{"compound": "B22P3SeS3", "space_group": "P-3m1", "method": "HSE", "computed least direct gap [eV]": 3.89}
{"compound": "BeZrO3", "space_group": "R-3c", "method": "r²SCAN", "shear modulus [GPa]": 101, "Young's modulus [GPa]": 261}
{"compound": "Cu4Re6Te3S8", "space_group": "R-3c", "method": "an optimally tuned hybrid (PBE-based, with a spin-orbit correction)", "computed excess of the least direct gap over the band gap, by the optimally tuned hybrid [eV]": 0.00}
{"compound": "OsIr7Al8", "space_group": "Pm-3m", "method": "r²SCAN", "density [g/cm³]": 13.59, "energy above competing phases [meV/atom]": -4, "cohesive energy [eV/atom]": 6.43, "states at Fermi level [per eV per atom]": 0.10}
{"compound": "PbPTe3", "space_group": "R-3", "system": "(10-17) surface", "method": "r2SCAN+rVV10", "surface energy [J/m²]": 0.2}
{"compound": "V2Os7C", "space_group": "R3m", "method": "r²SCAN", "formation energy [eV per atom]": -0.2}
{"compound": "MgCu2Ge", "space_group": "Cmcm", "method": "phonons alone in r2SCAN, at 300 K", "mean free path of electrons at 300 K in r2SCAN [nm]": 11.7}
{"compound": "RhIrS3", "space_group": "R-3", "system": "temperature: 300", "method": "Boltzmann equation in PET-MAD, on a structure that the potential relaxed and DFT didn't", "mean lattice thermal conductivity at 300 K by the Boltzmann equation in a learned potential [W/(m K)]": 15.67, "lattice thermal conductivity in its best direction at 300 K by the Boltzmann equation in a learned potential [W/(m K)]": 15.94, "lattice thermal conductivity in its worst direction at 300 K by the Boltzmann equation in a learned potential [W/(m K)]": 15.54, "ratio of the best direction's lattice thermal conductivity to the worst's at 300 K by the Boltzmann equation in a learned potential": 1.03, "mean lattice thermal conductivity with one isotope of each element at 300 K by the Boltzmann equation in a learned potential [W/(m K)]": 15.75, "mean width of the phonons, as a share of their frequency, at 300 K by the Boltzmann equation in a learned potential [%]": 0.45}
{"compound": "NiAs-type BeTe", "space_group": "P63/mmc", "lab value": "BeTe (F-43m): bulk modulus = 66.8 GPa", "method": "r²SCAN", "bulk modulus [GPa]": 69}
{"compound": "K6Na6WO6", "space_group": "R-3", "method": "r²SCAN", "formation energy [eV per atom]": -1.3}
{"compound": "LiPr2FeO6", "space_group": "P2_1/c", "method": "r²SCAN", "remark": "4f moments left out", "net magnetic moment [μB per atom]": 0.0}
{"compound": "rock-salt germanium(II) selenide", "space_group": "Fm-3m", "lab value": "GeSe (Pnma): volume = 22.57 Å³/atom (diffraction)", "method": "r²SCAN", "volume [Å³ per atom]": 22}
{"compound": "MoTc", "space_group": "Pm-3m", "method": "r²SCAN", "volume [Å³ per atom]": 15}
{"compound": "BiInO3 (bismuth indate)", "space_group": "R3c", "method": "r2SCANh", "net magnetic moment [μB per atom]": 0.0}
{"compound": "Pt5InAs", "space_group": "P4/mmm", "method": "r²SCAN", "net magnetic moment [μB per atom]": 0.0}
{"compound": "Pb3Zn3W2O12", "space_group": "Ia-3d", "method": "r2SCAN+U", "formation energy [eV per atom]": -1.8}
{"compound": "K2Zn3Te4", "space_group": "Ibam", "method": "r2SCAN+rVV10", "net magnetic moment [μB per atom]": 0.0}
{"compound": "CuTaO3", "space_group": "R-3c", "system": "temperature: 300", "method": "HSE", "lattice thermal conductivity along c at 300 K by the Boltzmann equation in HSE06 [W/(m K)]": 6.25}
{"compound": "Ca7(CN2)3F8", "space_group": "C2/m", "method": "DD-RSH-CAM", "computed excess of the least direct gap over the band gap by DD-RSH-CAM [eV]": 0.74}
{"compound": "Sn(O2)2", "space_group": "I4_1/amd", "method": "r2SCAN+rVV10", "density [g/cm³]": 3.94, "energy above competing phases [meV/atom]": 878, "cohesive energy [eV/atom]": 3.29}
{"compound": "bixbyite aluminium oxide", "system": "(111) surface", "lab value": "Al2O3 (phase not stated): mean surface energy = 0.905 J/m² (face)", "method": "r²SCAN", "surface energy [J/m²]": 1.2}
{"compound": "BaLa2ZnO5", "space_group": "I4/mcm", "method": "DD-RSH-CAM with spin-orbit coupling", "computed excess of the least direct gap over the band gap by DD-RSH-CAM [eV]": 0.26}
{"compound": "2H-tungsten(IV) selenide", "method": "G₀W₀@r2SCAN (with r2SCAN's spin-orbit coupling added)", "computed least direct gap by G0W0 with spin-orbit coupling [eV]": 1.71, "computed excess of the least direct gap over the band gap by G0W0 with spin-orbit coupling [eV]": 0.32}
{"compound": "Sc3TiRh4AsTe3", "space_group": "I222", "method": "r2SCAN+rVV10", "density [g/cm³]": 7.48, "energy above competing phases [meV/atom]": 42, "cohesive energy [eV/atom]": 5.38}